Computed values

[r²SCAN] Ga2Pd7La3 in No. 139: electrons per atom (filled shells, Ga 4s) = 1.2, band centre from the Fermi level (filled shells, Ga 4s) = -6.95 eV, electrons per atom (filled shells, Ga 4p) = 2.1, band centre from the Fermi level (filled shells, Ga 4p) = -2.87 eV
[r²SCAN] GaIr6Sc5 in No. 71: mean Bader basin volume (Sc) = 9.2 Å³, mean Bader basin volume (Ir) = 22.4 Å³, mean Bader basin volume (Ga) = 11.9 Å³
[r²SCAN] Rb2BaPa2O7 in I4/mmm: r2SCAN gap without the coupling = 3.48 eV
[r²SCAN+rVV10] tellurium dioxide in No. 15: gap slope with pressure = 20.2 meV/GPa, calculated gap slope with log volume = -0.59 eV, hydrostatic bulk modulus = 29.2 GPa [experimental value: TeO2 (P43212): bulk modulus = 48.7 GPa (single crystal, resonant ultrasound down to 10 K)]
[r²SCAN+rVV10] C9H9NO4 in No. 2: distance to the next valence band = 0.20 eV
[r²SCAN] InPtBa4 in No. 11: plasma frequency = 1.94 eV, rms Fermi velocity = 2.63 ×10⁵ m/s, resistivity times mean free path = 36.5 ×10⁻¹⁶ Ω m², lowest plasma frequency = 1.77 eV, highest plasma frequency = 2.13 eV, resistivity times mean free path along best axis = 29.8 ×10⁻¹⁶ Ω m²
[r²SCAN with spin–orbit coupling] SrSbO2Cl in No. 63: valence spin splitting = 0.00 meV, valence spin splitting coefficient α = 0.00 eV Å, conduction spin splitting = 0.00 meV, conduction spin splitting coefficient α = 0.00 eV Å
[r²SCAN] Mg3InAl in Pnma: width of hyperbolic range = 0.00 eV, mean interband ε2 from 800 to 2500 nm = 69
[r²SCAN] CuPtRuNb in No. 47: interband ε2 (3 eV) = 26, interband ε2 (5 eV) = 8.9
[r²SCAN+U+rVV10] MnHg2CsBr8 in No. 2: energy above hull = 46 meV/atom, density = 5.44 g/cm³, formation energy with spin-orbit coupling = -0.909 eV/atom
[r²SCAN] CuHoGe in No. 194: width of hyperbolic range = 0.18 eV, mean interband ε2 from 800 to 2500 nm = 27
[r²SCAN] Os2Lu5O12 in No. 12: energy of formation = -2.94 eV per atom
[r²SCAN] TiSrGe2O7 in No. 5: volume = 12.8 Å³ per atom
[r²SCAN] Au2AgPd3 in No. 65: reflectance (450 nm) = 51 %, reflectance (550 nm) = 56 %, reflectance (633 nm) = 60 %, reflectance (650 nm) = 61 %
[r²SCAN] Sc2YP3 in No. 164: mean interband ε2 from 800 to 2500 nm = 7.3
[r²SCAN] Al2Au6Pd in No. 12: reflectance (450 nm) = 53 %, reflectance (550 nm) = 61 %, reflectance (633 nm) = 69 %, reflectance (650 nm) = 70 %
[r²SCAN] GdMg2Cu9 in P63/mmc: volume = 14.3 Å³ per atom
[r²SCAN+U] Mg6CuCaO8 in No. 123: interband ε2 (0.5 eV) = 0.12, interband ε2 (0.75 eV) = 0.98, interband ε2 (1 eV) = 0.93, interband ε2 (1.25 eV) = 0.95, interband ε2 (1.5 eV) = 1.2, interband ε2 (2 eV) = 0.23
[r²SCAN] GaCu3La2Ge4 in No. 115: colour CIELAB (L*) = 79, colour CIELAB (a*) = 0.00, colour CIELAB (b*) = 1, colour CIELAB (C*) = 1
[r²SCAN] AuNiY3 in No. 12: electrons per atom (filled shells, Y 4d) = 2.1, band centre from the Fermi level (filled shells, Y 4d) = -1.71 eV, electrons per atom (filled shells, Ni 3d) = 8.9, band centre from the Fermi level (filled shells, Ni 3d) = -2.09 eV, electrons per atom (filled shells, Au 5d) = 9.6, band centre from the Fermi level (filled shells, Au 5d) = -5.04 eV
[r²SCAN+U] Cu3GeF8 in C222: electrons per atom (filled shells, F 2p) = 5.6, band centre from the Fermi level (filled shells, F 2p) = -6.23 eV
[r²SCAN shifted to the HSE06 gap] half-Heusler BiNiY: direct absorption at 589 nm = 50 per μm, efficiency of an ideal solar cell 0.5 μm thick by direct absorption = 2.7 %
[GW (G₀W₀@r²SCAN)] SrSnP2O8 in No. 15: calculated band gap = 7.27 eV [experimental value: SrSnP2O8 (phase not stated): optical gap = 3.76 eV (UV absorption edge, UV-Vis absorption)]
[r²SCAN] W5VTa4 in No. 123: states at the Fermi level = 0.77 per eV per atom